Calculated properties

Task: estimate the RS-DDH result for MoTe2 [P-6m2] (+3% biaxial strain in the (0001) plane, other dimensions held).
Answer: computed band gap 1.06 eV
Experiment gives MoTe2 (P63/mmc) a band gap of 0.85 eV (ionic gate spectroscopy).

Q: What does HSE give for orthorhombic SnS [Pnma] (under 1.5 GPa)?
A: The computed band gap is 1.11 eV.
Experimentally, SnS (Pnma) at ambient pressure has a band gap of 1.1 eV.

Q: What does r2SCAN-L give for BiCa<sub>2</sub>Au<sub>2</sub>Sb [P-4m2]?
A: The computed band gap is 0.00 eV.

Q: What does DD-r2SCANH give for Te2SeSO8 [Cm] (+3% biaxial strain in the (010) plane)?
A: The computed band gap is 5.25 eV.

Task: estimate the B3PW91 result for B<sub>4</sub>PAsSb<sub>2</sub> [Pmm2] (under 2 GPa).
Answer: computed band gap 1.38 eV

Q: What does r2SCAN+SOC give for Cu<sub>4</sub>AuZr [F-43m] (under biaxial strain of +1.6% in the (111) plane)?
A: The computed band gap is 0.00 eV.

Task: estimate the HSE result for Mo4N3 [Cmmm].
Answer: computed band gap 0.00 eV

Q: What does HSE give for CaNa<sub>2</sub>GeCl<sub>6</sub> [R3] ((0001) in-plane biaxial strain of -2.25%, no out-of-plane cell relaxation)?
A: The computed band gap is 5.07 eV.

Q: What does r²SCAN give for MgNaAsO<sub>4</sub> [I-4]?
A: The computed band gap is 4.60 eV.

Task: estimate the HISS+SOC result for Zn<sub>2</sub>Au<sub>2</sub>La [I4/mmm] (+1.5% [001] uniaxial strain, lateral dimensions fixed).
Answer: computed band gap 0.00 eV

Q: What does optB88-vdW give for NbOFBr<sub>2</sub> [C2]?
A: The computed band gap is 1.85 eV.

Q: What does HSE give for MnO<sub>2</sub> [Pnnm] (under 4.5 GPa) (remark: doubtful)?
A: The computed band gap is 1.13 eV.
Experiment gives MnO2 (β) at ambient pressure a band gap of 0.26 eV (thermal gap from intrinsic conduction, intrinsic conductivity vs temperature).